DFT results

Compound; Symmetry; Method; Remark; Heat of formation [eV/atom]; measured
CoNb₂Sb; P2₁/m; optPBE-vdW; -; -0.09; -
NbSe₂; P6₃/mmc; rev-vdW-DF2; -; -0.87; -
Sn₂GeSi₅; Cmm2; GGA-PBEsol; -; 0.10; -
InAu₂Gd₂; P4/mbm; PET-OMat-S (machine-learned potential); -; -0.80; -
Co₂Cr; Cmcm; GGA-PBEsol; -; -0.02; -
AuCsS₂; Cmcm; GGA-PBEsol; -; -0.62; -
Cd₃SbI₃; Pm-3m; HSE; -; -0.39; -
PtCs₂TeO₆; P-3m1; revTPSS; -; -1.20; -
Mg₄Au₄Pt; I4/mmm; GGA-PBEsol; -; -0.52; -
In₃AgHf₄; I4/mmm; r²SCAN; -; -0.17; -
Sn₂NbTa₃Se₁₂; P1; HSE; -; -0.60; -
Co₄FeRe₃; I4/mmm; MACE-MPA-0 (machine-learned potential); -; 0.05; -
Cu₂As₂SeS; Pc; SevenNet-l3i5 (machine-learned potential); doubtful: it includes the strain energy of another functional's geometry; -0.05; -
Al₄AgIrSc₂; Amm2; RPA@r2SCAN; -; -0.60; -
VNb₄B₆; Cmmm; GGA-PBEsol; -; -0.81; -
ZnMgPbSe₃; P3m1; PET-OMat-S (machine-learned potential); -; -0.74; -
NiCoFe₁₀; P-1; DFT-LDA; doubtful: it includes the strain energy of another functional's geometry; 0.09; -
MnRh₅; P4/mmm; GGA-PBEsol; -; -0.02; -
InGa4AlP6; Pmm2; GGA-PBEsol; -; -0.39; -
Pt₅V; P4/mmm; optB86b-vdW; doubtful: it includes the strain energy of another functional's geometry; -0.27; -
Bi₂SnHf₆; P-62m; r²SCAN; -; -0.20; -
TiOsPb; Cmcm; r²SCAN; doubtful: it includes the strain energy of another functional's geometry; 0.24; -
Al₄Hf₂Y; I4/mmm; DFT-LDA; doubtful: it includes the strain energy of another functional's geometry; -0.40; -
Zn₂Ir₂VTiMg₂; P-4m2; r2SCAN+SOC; -; -0.39; -
BiBaN₃; Pm-3m; WC; -; 0.79; -
Li2BaGeS3Se; Cm; DFT-LDA; doubtful: it includes the strain energy of another functional's geometry; -1.32; -
C₂H₄N₂O₂; P2₁/c; HSE06+D3(BJ); doubtful: it includes the strain energy of another functional's geometry; -0.46; formation enthalpy = -331 kJ/mol (from enthalpy of combustion)
H2MgF4; C2/m; RPA@r2SCAN; doubtful: it includes the strain energy of another functional's geometry; -2.42; -
Nb4ZnSnC2; P-6m2; r²SCAN; -; -0.48; -
SnCd₄S₅; R-3m; TPSS; doubtful: it includes the strain energy of another functional's geometry; -0.53; -
Co₅Y₂As₂; P4/mmm; r²SCAN; doubtful; -0.27; -
PdZr₂Si₂; Immm; SOGGA; -; -1.07; -